Simulation summary

Compound; Space group; Case; Functional; Remark; Atomic volume [Å³ per atom]; observed
cubic Zn2Ge; Fm-3m; -; r²SCAN; -; 17.7; -
orthorhombic SnPb2Se3; Cmcm; -; PET-OMAD-S (machine-learned potential); -; 27.8; -
cubic AlRuMnTa; F-43m; -0.5% biaxial strain in the (001) plane; GGA-PBE; -; 14.2; -
Si3As4; I-43d; -; AM05; -; 20.6; -
HfS2; P63/mmc; -; rev-vdW-DF2; -; 21.9; -
monoclinic Co3FeB4; Cm; -; MACE-MPA-0 (machine-learned potential); -; 7.8; -
cubic AuCo3; Pm-3m; +4.5% uniaxial strain along [111]; GGA-PBEsol; -; 12.5; -
hexagonal AlP5N6; P-6m2; -; PBE+D3(BJ); -; 12.7; -
zincblende technetium mononitride; -; -; vdW-DF2; -; 13.0; -
tetragonal Nb3Zr3C2N4; P4mm; +1.5% biaxial strain in the (001) plane; PET-MAD-S 1.6 (machine-learned potential); -; 12.0; -
tetragonal lutetium orthotantalate; P-4m2; -; GGA-PBE; -; 11.5; LuTaO4 (P2/c): volume 11.92 Å³/atom (diffraction)
orthorhombic magnesium germanium nitride; -; -; PBE+D3; -; 12.2; -
WReO6; P4/mmm; -; SevenNet-l3i5 (machine-learned potential); -; 14.0; -
SnGe3; P-4m2; -1% biaxial strain in the (100) plane; GFN1-xTB (tight binding); -; 25.8; -
tetragonal CuNi; I41/amd; +2.25% biaxial strain in the (001) plane; EAM (force field); -; 11.7; -
hexagonal titanium(IV) oxide; P6222; at 6 GPa; GGA-PBEsol; -; 18.3; TiO2 (P42/mnm) at ambient pressure: volume 10.41 Å³/atom (diffraction)
ZrPtSe4; P2/m; at 2 GPa; GFN1-xTB (tight binding); doubtful: it relaxed to a cell whose proportions differ from the given one's by over 8%; 20.7; -
hexagonal ordered Ta0.5Nb0.5Co3; P-6m2; -; GGA-PBEsol; -; 11.6; -
GeSi3; P3m1; +2.4% biaxial strain in the (0001) plane; GGA-PBE; -; 22.1; -
NbTi3Si2Ge2; Pm; -1.5% biaxial strain in the (001) plane; PET-MAD-S 1.6 (machine-learned potential); -; 15.4; -
tetragonal tantalum dioxide fluoride; P4/mmm; -3.6% uniaxial strain along [001]; PET-MAD-S 1.6 (machine-learned potential); -; 14.6; -
orthorhombic magnesium silicon nitride; -; +1% biaxial strain in the (010) plane; r²SCAN; -; 10.7; -
trigonal Sr3GeSe; P3m1; -; GGA-PBEsol; -; 33.7; -
monoclinic ordered In0.75Ga0.25Te0.5Se0.5; Cm; -; PBE+D3(BJ); -; 31.0; -